DFT results

SO2 in Aea2
functional: DD-PBE0
computed lowest direct bandgap: 7.822 eV

Li5NBr2 in Immm, +3% biaxial strain in the (001) plane
functional: DFT-PBEsol
cell volume per atom: 17.6 Å3/atom

ScTiPd6 in P4/mmm, +2% biaxial strain in the (001) plane
functional: DFT-HSE06
computed electronic band gap: 0.00 eV

Ag2Au3Co3 in Pm, on the lattice of Co3Au3In2
functional: DFT-r2SCAN
magnetic moment: 0.00 μB per atom

NaCu2LaP2 in P-3m1
functional: DFT-r2SCAN
density of states within about 0.2 eV of the Fermi energy: 0.109 states/eV per atom

Rh8AgAu in P2/m
functional: vdW-DF3-opt1
remark: doubtful: it includes the strain energy of another functional's geometry
formation enthalpy: 0.08 eV per atom

Zn4SrBaO6 in C2/m
functional: DFT-PBEsol
me*: 0.30 m_0

C6H14F2N2O10Sn2 in P-1
functional: rev-vdW-DF2
remark: doubtful
me*: 3.29 m_0

Bi3S4 in R-3m, +1.6% biaxial strain in the (0001) plane
functional: vdW-DF-cx
density of states within about 0.2 eV of the Fermi energy: 0.334 states/eV per atom

rock-salt HfN
functional: DFT (LDA)
remark: doubtful: it includes the strain energy of another functional's geometry
energy relative to the P63/mmc phase: -36.15 meV per atom

In4V2Ca in I4/mmm
functional: PET-OMat-S (machine-learned potential)
remark: not the ground state
formation enthalpy: -0.02 eV per atom

KRb2As in P6_3/mmc, +1% biaxial strain in the (0001) plane
functional: DFT-HSE06
lattice parameter along the a axis: 5.965 Å
unit-cell parameter c: 10.85 Å
mass per unit volume: 2.831 g/cm3
mean nearest-neighbour distance: 3.520 Å
shortest center-to-vertex distance in the Rb coordination polyhedron: 3.596 Å
largest Rb–ligand distance in the first coordination shell: 3.899 Å

Ga3Zn3Cd2 in R32, +1% biaxial strain in the (0001) plane
functional: DFT-HSE06
remark: doubtful
density of states within about 0.2 eV of the Fermi energy: 0.251 states/eV per atom

YCd4 in P21/m, on the lattice of YGa4
functional: DFT-PBEsol
remark: doubtful: a control may not isolate what it is meant to, or may not be quite as described
density of states within about 0.2 eV of the Fermi energy: 0.617 states/eV per atom

Cu2BaSiSe4 in I222, +0.8% uniaxial strain along [100]
functional: SevenNet-0 (machine-learned potential)
strain energy Es: 0.261 meV per atom
uniaxial stress (+ tensile, − compressive): 0.415 GPa

C2H6Cl2SO in P2_1
functional: mBEEF
remark: doubtful: it includes the strain energy of another functional's geometry
formation enthalpy: -0.31 eV per atom

Pd5Mn in Amm2, +0.75% uniaxial strain along [100]
functional: DFT-PBEsol
cell volume per atom: 14.5 Å3/atom

LaCsTe2 in P6_3/mmc
functional: MACE-MPA-0 (machine-learned potential)
frequency of the lowest Γ-point optical mode (negative values denote imaginary frequencies): 22.97 cm^-1

L12 AlFe3
functional: WC
density of states within about 0.2 eV of the Fermi energy: 0.667 states/eV per atom
⟨vF⟩: 2.682 10⁵ m/s
spin polarization near EF: -5.30 %
largest single-site spin moment (m_max): 2.255 μB
observed: AlFe3 (Fm-3m): ordered moment 2.18 μB (for Fe)

Al4In2P3Sb3 in P3m1
functional: revPBE0
computed lowest direct bandgap: 1.040 eV

C20H24N4O10 in P-1
functional: HSE06+D3
remark: doubtful
orientationally averaged effective hole mass (harmonic average): 6.288 m_0

C6H5ClN2 in P-1
functional: rVV10
remark: doubtful
orientationally averaged effective hole mass (harmonic average): 3.775 m_0

Hf2CN4 in P-3m1, +1% biaxial strain in the (0001) plane
functional: DFT-HSE06
(0001) out-of-plane strain: -0.650 %

Cu4W3NbTi4 in P-1, at 5 GPa
functional: PET-OMat-S (machine-learned potential)
cell volume per atom: 14.6 Å3/atom